Calculated properties

ordered GaP0.5Sb0.5 [Pmc21, no. 26]; MACE-MPA-0 (machine-learned potential); ΔH_f -0.27 eV per atom
GaAl2N3 [I-4m2]; hybrid DFT (HSE06); ΔH_f -1.17 eV per atom
Tl2ZrBr6 [R-3, no. 148]; DFT-LDA (remark: doubtful: it includes the strain energy of another functional's geometry); ΔH_f -1.42 eV per atom
AuCuSi [F-43m, no. 216]; r²SCAN+rVV10+SOC; ΔH_f 0.03 eV per atom
ordered Hf0.5Zr0.5S1.25Te0.75 [Pm, no. 6], atomically thin sheet, 1L; r²SCAN+D3(BJ)-ATM; ΔH_f -1.48 eV per atom
Sc3Ti5N8 [R-3m, no. 166]; MS0 (remark: doubtful: it includes the strain energy of another functional's geometry); ΔH_f -1.90 eV per atom
BaPtZnIn [R3m]; vdW-DF3-opt2 (remark: doubtful: it includes the strain energy of another functional's geometry); ΔH_f -0.54 eV per atom
Si11Ge [C2, no. 5]; DFT (PBEsol); ΔH_f 0.13 eV per atom
copper(II) tantalate (CuTa2O6) [P-1, no. 2]; DFT (r2SCAN) (remark: not the ground state); ΔH_f -2.51 eV per atom
ZrIrGa2 [Cmcm]; DFT (PBEsol); ΔH_f -0.72 eV per atom
alpha-La2WO6; BLYP (remark: doubtful: it includes the strain energy of another functional's geometry); ΔH_f -3.13 eV per atom; vs experiment: La2WO6 (phase not stated): formation enthalpy -2807 kJ/mol
Hf3Ti3CoSb2 [P-62m, no. 189]; DFT (r2SCAN); ΔH_f -0.45 eV per atom
CoCu2 [I4/mmm]; DFT (PBEsol); ΔH_f 0.13 eV per atom
RbNbI6 [R-3]; DFT (PBEsol); ΔH_f -0.91 eV per atom
ZrAsS [Immm, no. 71]; r²SCAN-L (remark: doubtful: it includes the strain energy of another functional's geometry); ΔH_f -1.36 eV per atom
copper disulfide (CuS2) [R-3m, no. 166]; SOGGA (remark: doubtful: it includes the strain energy of another functional's geometry); ΔH_f -0.15 eV per atom
MoCoP [Pnma, no. 62]; hybrid DFT (HSE06) (remark: doubtful: it includes the strain energy of another functional's geometry); ΔH_f -0.47 eV per atom
Ti3TaIn2 [P4/mmm]; r²SCAN+SOC; ΔH_f -0.20 eV per atom
Zn3Ta2O8 [C2/c, no. 15]; hybrid DFT (HSE06); ΔH_f -2.32 eV per atom
Zr4CoPd [P4/mcc, no. 124]; r²SCAN+rVV10; ΔH_f -0.35 eV per atom
Pb5SnSeS5 [Pm, no. 6]; PET-OMat-S (machine-learned potential); ΔH_f -0.53 eV per atom
Ag3Sn [I4/mmm, no. 139]; BLYP (remark: doubtful: it includes the strain energy of another functional's geometry); ΔH_f 0.15 eV per atom; vs experiment: Ag3Sn (Pmmn): formation enthalpy -18.76 kJ/mol (298.15 K, solid-state EMF at 327-427 K)
orthorhombic ruthenium diboride; DFT (r2SCAN); ΔH_f -0.31 eV per atom
MgTiNi2Bi2 [I-42d, no. 122]; DFT (r2SCAN); ΔH_f -0.33 eV per atom